{"formula": "L12 FePt3", "sg": "Pm-3m", "experimental value": "formation enthalpy = -82.6 kJ/mol, or -0.214 eV per atom (give or take 0.024)", "xc": "DFT-r2SCAN", "ΔHf [eV atom⁻¹]": -0.30}